DFT results

Zn2VN3 (Cmc21, no. 36), vanadium vacancy (Vac_V), in equilibrium with the host's decomposition products / r²SCAN with HSE06 band edges / defect formation energy ΔHD,q (q = +3, EF = EV) 1.39 eV / defect formation energy ΔHD,q (q = +2, EF = EV) 2.77 eV / defect formation energy ΔHD,q (q = +1, EF = EV) 3.33 eV / defect formation energy ΔHD,q (q = -1, EF = EV) 7.35 eV / defect formation energy ΔHD,q (q = -2, EF = EV) 9.87 eV / defect formation energy ΔHD,q (q = -3, EF = EV) 12.01 eV
Cu3Au-type Mn3Ge, isolated Sr impurity / r2SCAN (remark: it replaces Mn) / solution energy at the solubility limit 4.65 eV / solute misfit volume 33.4 Å³ per solute atom
Ca4RuO6(01-12) (R-3c, no. 167), O-terminated, with Ca beneath, from the bulk band edges / r2SCAN / ionization potential 4.31 eV
stannite Cu2HgSnTe4, magnesium atom occupying a copper lattice site (MgCu) / HSE06 (remark: further charges may be stable) / (1+/0) donor level above the valence band 0.39 eV / (1+/0) donor level below the conduction band 0.00 eV
ordered In0.875Ga0.125P(110) (F-43m, no. 216), In3GaP4-terminated, with P beneath, from the bulk band edges / HSE06 / ionization potential 5.64 eV
InxGa1−xN (x = 0.5) (P63mc, no. 186), random substitutional alloy / HSE06 / calculated energy band gap 1.65 eV [experimental value: In0.5Ga0.5N (alloy, wurtzite, P63mc): band gap 1.75 eV (film, 295 K, optical absorption)]
Ti4Cu2O (Fd-3m), (100) surface, ending in half a plane of Ti2O2 over 2 Cu / r2SCAN / mean in-plane tensile surface stress 2.1 N/m
Nb6MnRh(211) (Pm-3, no. 200), terminated by 2 Nb, with Nb2MnRh beneath / r2SCAN / surface energy per unit area 2.52 J/m²
ordered Hf0.5Zr0.5O2 (Pc, no. 7), tantalum atom occupying a hafnium lattice site (TaHf), ordered alloy / PBE0 (remark: some electrons of Ta_Hf(-3) may be the host's own) / metastable (2-/3-) triple acceptor level above the valence band 5.45 eV
SrMnRuAs2(001) (I-4m2, no. 119), terminated by half a layer of Sr, with As beneath / r2SCAN / out-of-plane displacement of outer strontium atoms (positive away from the slab centre) -0.42 Å
AgCuCdSiTe4 (I-4, no. 82), strontium atom occupying a silver lattice site (SrAg), under the most favorable growth conditions for the defect / r²SCAN+rVV10 with HSE06 band edges / formation energy with the Fermi level at midgap 2.04 eV
Ti3O3N2 (Cmcm), (010) surface, ending in 2 O over 2 Ti / r2SCAN / surface energy per unit area 0.98 J/m²
Gd3YO6(21-34) (R-3, no. 148), GdO2-terminated, with Gd beneath, from the bulk band edges / r2SCAN / EA 0.77 eV
rutile TiO2 (P42/mnm, no. 136), migration of the lanthanum interstitial, +3 charge state / HSE06 (remark: The r2SCAN search in the smaller supercell gave a path whose top lies 0.3 eV above this path's highest saddle in that same cell; r2SCAN's barrier changed by -0.38 eV from the smaller supercell to the larger, so it may not be converged in the cell's size; In r2SCAN a form with the displaced host atom further from the guest, or the host further rearranged, lies up to 0.7 eV below the lowest compact form) / E_mig for 3D diffusion 1.71 eV
La3Ir2 (R-3, no. 148), single Ir ↔ La site swap, charge: 0 / r2SCAN / defect formation energy E_form of a closely spaced antisite pair 2.34 eV
PbxLa1−xTe (x = 0.733) (Fm-3m, no. 225), random substitutional alloy / r²SCAN+rVV10 (remark: The cell didn't keep the structure that is given, since its atoms moved up to 1.1 Å from their sites, so its values are those of a distorted form) / cell volume per atom 35.2 Å^3/atom
ScZr4Se8 (R-3m, no. 166), neutral scandium vacancy (VSc), under scandium-rich conditions / r2SCAN / ΔEf 2.68 eV
metavariscite AlPO4·2H2O(001), terminated by half a layer of H, with O, H, O, O, PH, AlO, O, H, O and OH beneath / r2SCAN / energy of occupied surface states above the valence band maximum 0.58 eV / mean in-plane tensile surface stress 1.1 N/m
Mn4Co3(10-11) (R-3, no. 148), terminated by half a layer of Mn, with Mn and Co beneath / r2SCAN / out-of-plane displacement of outer manganese atoms (positive away from the slab centre) 0.22 Å
Ca4ScZn5(001) (P4/mmm, no. 123), Ca-terminated, with Zn, Ca, Zn, Ca and Zn beneath and, on the other side, Zn-terminated, with Ca and Zn beneath / r2SCAN / average surface energy 0.98 J/m² / average isotropic surface stress (positive = tensile) 0.5 N/m
Bi2O2(SeO4) (Ccce), interstitial H / r²SCAN with HSE06 band edges / (1+/1-) transition level above the valence band 2.32 eV / (1+/1-) transition level below the conduction band 1.21 eV
TaW (Fd-3m, no. 227), isolated Rh impurity / r2SCAN (remark: it replaces W; with a chemical potential of -0.18 eV for the replaced atom) / dissolution energy from the elemental solute -0.70 eV
Rb2CuTaSe4 (Fddd, no. 70), cobalt atom occupying a tantalum lattice site (CoTa), under the most favorable growth conditions for the defect / r²SCAN+rVV10 with HSE06 band edges (remark: further charges may be stable) / formation energy with the Fermi level at midgap 0.98 eV
Mg2GaPN4 (Pmn21, no. 31), carbon atom occupying a nitrogen lattice site (CN), 4b lattice site, (x, y, z) = (0.22, 0.81, 0.09), growth limit where this defect forms most easily / r²SCAN with HSE06 band edges / formation energy with the Fermi level at midgap 2.14 eV
Nb4Fe2N (Fd-3m), (110) surface, ending in half a plane of Fe over 2 Nb / r2SCAN / vacuum work function 3.81 eV
ordered Ga0.25Al1.75O3(10-11) (R-3, no. 148), terminated by 4 O, with 4 Al beneath / r2SCAN / surface energy per unit area 1.90 J/m²
RhSF (P3m1, no. 156), oxygen atom occupying a fluorine lattice site (OF) / r²SCAN+rVV10 with HSE06 band edges / (0/1-) acceptor level above the valence band 0.86 eV / (0/1-) acceptor level below the conduction band 1.19 eV
hexagonal Na3Bi(0001) (P63/mmc, no. 194), Na-terminated, with NaBi beneath / r²SCAN+rVV10 / out-of-plane displacement of outer sodium atoms (positive away from the slab centre) -0.12 Å
LaCuOSe (P4/nmm, no. 129), nitrogen atom occupying an oxygen lattice site (NO), under the most favorable growth conditions for the defect / r²SCAN with HSE06 band edges / formation energy with the Fermi level at midgap 1.62 eV
open-framework Si (Si24) (Cmcm), P on Si's site, site 8f at 0 0.03 0.09 / HSE06 / (1+/0) donor level above the valence band 1.00 eV / (1+/0) donor level below the conduction band 0.03 eV [experimental value: Si (Fd-3m): defect level above the valence band 1.056 eV (for P, donor); Si (phase not stated): defect level below the conduction band 0.045 eV (for P, 20 K, donor, photo-ionization continuum onset, approximate, infrared absorption)]
SnO (P4/nmm), Cu migration by the interstitial mechanism, tetragonal, charge +1 / HSE06 / migration energy barrier Em parallel to the (0 0 1) plane 0.60 eV
ZnInGaO4(11-20) (R3m, no. 160), ZnInGaO4-terminated, with ZnInGaO4 beneath, from the bulk band edges / r2SCAN / EA 4.33 eV